Simulation summary

Within PBE+D3(BJ), zinc-blende GaP in F-43m (-3% biaxial strain in the (111) plane) is found to have an E(ε) − E(0) of 23.97 meV/atom and an average in-plane stress (tensile positive) of -6.556 GPa.

YTaO₄ in I4̄m2 was studied in DFT (r2SCAN) (remark: doubtful: it includes the strain energy of another functional's geometry), where its formation energy equals -3.5 eV atom⁻¹. When YTaO4 (M' monoclinic, P2/c) is measured, the formation enthalpy is -2067 kJ/mol, or -3.571 eV/atom (powder, 298 K, oxide melt solution calorimetry with literature oxide enthalpies).

BAlSb₂ in R3m was studied in DFT (PBEsol), where its B0 equals 67 GPa.

Within DFT (r2SCAN), MoP in P6̄m2 (at p = 2 GPa) is found to have a V/N of 14 Å3/atom. Measurements on MoP (P-6m2) at ambient pressure find a volume of 14.35 Å³/atom (diffraction).

AlBP₂ in R3m was studied in GW (G0W0@PBE), where its calculated band gap equals 1.2 eV.

Within GFN1-xTB (tight binding), wurtzite SiC (+4.5% (101̄0) biaxial strain) is found to have a V/N of 12 Å3/atom. When unstrained SiC (P63mc) is measured, the volume is 10.34 Å³/atom (diffraction).

Within r2SCAN+D3(BJ), SrMg₂Bi₂ in P3̄m1 is found to have a calculated band gap of 1.2 eV.

α-alane (AlH₃) (+1% (101̄0) biaxial strain) was studied in DFT (PBEsol), where its B0 equals 37 GPa. Experimentally, unstrained AlH3 (R-3c) has a bulk modulus of 47.9 GPa (298 K, DAC XRD compression).